* CdO (Fm-3m, cubic), -2.4% uniaxial strain along [001]: PBEsol (remark: without LO-TO splitting) highest Γ-point phonon frequency 321 cm⁻¹ [experimental value: unstrained CdO (rocksalt, Fm-3m): highest zone-centre phonon 262 cm⁻¹ (infrared measurements)]
* AgBaO4 (P-1, triclinic): r2SCAN (remark: without LO-TO splitting) highest Γ-point phonon frequency 1213 cm⁻¹
* LuO2 (P-1, triclinic): r2SCAN (remark: without LO-TO splitting) highest Γ-point phonon frequency 966 cm⁻¹
* GaIn5P6 (C222, orthorhombic): PBEsol (remark: without LO-TO splitting) highest Γ-point phonon frequency 343 cm⁻¹
* PbRb4P2 (R-3m, rhombohedral): PBEsol (remark: without LO-TO splitting) highest Γ-point phonon frequency 213 cm⁻¹
* ZrZn2O4 (Imma, orthorhombic): r2SCAN (remark: without LO-TO splitting) highest Γ-point phonon frequency 668 cm⁻¹
* GaIn5AsPSb4 (Cm, monoclinic), +1% uniaxial strain along [100]: PET-MAD-S 1.6 (machine-learned potential) (remark: without LO-TO splitting) highest Γ-point phonon frequency 290 cm⁻¹
* Cd2Cs2SPo2 (C2/m, monoclinic), +2% uniaxial strain along [001]: r2SCAN (remark: without LO-TO splitting) highest Γ-point phonon frequency 312 cm⁻¹
* L21 FeCo2Si, +2.25% biaxial strain in the (001) plane: HSE06 (remark: without LO-TO splitting) highest Γ-point phonon frequency 316 cm⁻¹
* CdSn2As2 (R-3m), +4.5% shear strain between [11-20] and [1-100]: LDA (remark: without LO-TO splitting) highest Γ-point phonon frequency 180 cm⁻¹
* KPbTlBr6 (P312): SevenNet-l3i5+D3(BJ) (machine-learned potential) (remark: without LO-TO splitting) highest Γ-point phonon frequency 137 cm⁻¹
* Ga2Ir2Gd (I4/mmm, tetragonal): PET-OMat-S (machine-learned potential) (remark: without LO-TO splitting) highest Γ-point phonon frequency 256 cm⁻¹
* BaSbAsO6 (P312), at 4 GPa: SevenNet-l3i5+D3(BJ) (machine-learned potential) (remark: without LO-TO splitting) highest Γ-point phonon frequency 701 cm⁻¹
* GaZnRhIr (F-43m, cubic), +3% biaxial strain in the (110) plane, other dimensions held: r2SCAN (remark: without LO-TO splitting) highest Γ-point phonon frequency 202 cm⁻¹
* AgAu2Cu2 (C2/c, monoclinic), -0.75% biaxial strain in the (001) plane: PET-OMat-S (machine-learned potential) (remark: without LO-TO splitting) highest Γ-point phonon frequency 195 cm⁻¹
* Lu2MnCo2 (Immm), on the lattice of Y2MnCo2: r2SCAN (remark: doubtful; without LO-TO splitting) highest Γ-point phonon frequency 192 cm⁻¹